DFT results

* CsKTe (cesium potassium telluride) [R3̄m, #166]: r2SCAN+D4 lowest optical phonon at the zone centre (negative if imaginary) 29.96 cm⁻¹, mean electronic relative permittivity 3.312, long-wavelength refractive index (mean over directions) 1.820, birefringence (extraordinary less ordinary index) -0.012
* intermetallic ZrAuZn [Amm2, #38]: r²SCAN density 11.07 g/cm³, mean distance to the nearest neighbour 2.739 Å, mean distance from Au to its 11 nearest neighbours 2.898 Å
* Cu₂Sc₂Ba₃O₅Se₂ [I4/mmm, #139]: r²SCAN calculated smallest direct gap 1.971 eV; vs lab value: band gap = 3.09 eV (powder, diffuse reflectance)
* B₂NP [R3m, #160], +1.5% (0001) biaxial strain, out-of-plane dimension fixed: GFN1-xTB (tight binding) energy relative to the unstrained cell 6.215 meV/atom, mean in-plane stress, positive in tension 7.268 GPa
* PtCoSi₂ (platinum cobalt silicide) [P2₁, #4]: r²SCAN volume 12.5 Å³/atom
* In₂Al₂AsBi₃ [P3m1, #156]: r²SCAN density 6.249 g/cm³, mean distance to the nearest neighbour 2.695 Å, lattice constant a 4.511 Å, lattice constant c 14.86 Å, mean distance from the Bi site to its 4 nearest neighbours 2.809 Å
* WFe3 [Pm-3m]: HISS net magnetic moment 2.69 μB/atom
* intermetallic NbIrAgPt [Pmmm, #47]: PBEsol volume 15.5 Å³/atom
* intermetallic Ti₅WIn₂ [I4/mmm, #139]: r²SCAN phonon-limited resistivity at 300 K 91.2 μΩ cm
* Zr₄Si₂CN [P3̄m1, #164], biaxially strained by -1.5% in the (0001) plane: HSE06 volume 15.3 Å³/atom
* Ca2SeTe [R3m]: r²SCAN energy relative to the R-3m structure 85.52 meV/atom
* SnSTe [P63mc]: HSE06+D3(BJ) density of states within about 0.2 eV of the Fermi level 0.103 states/eV per atom
* TaWV₂Ge₂ (tantalum tungsten vanadium germanide) [P4mm, #99]: PET-MAD-S 1.6 (machine-learned potential) (remark: doubtful: the cell is unstable against strain in DFT) bulk modulus 200 GPa
* ZrMoN [P4/nmm]: optB88-vdW volume 13.7 Å³/atom
* Sn₄SSe₂Te [Cmmm, #65], at the lattice parameters of Pb₄SSe₂Te: mBJ (remark: doubtful: so small a gap may close between the k-points) calculated band gap 0.06 eV
* Hf₂TaZr₃N₆ (hafnium tantalum zirconium nitride) [R32, #155]: PBEsol elastic constant C33 560.2 GPa, elastic constant C44 127.8 GPa, Poisson's ratio (Hill average) 0.257, longitudinal speed of sound in a polycrystal 6.804 km/s, transverse speed of sound in a polycrystal 3.889 km/s, elastic Debye temperature 571.8 K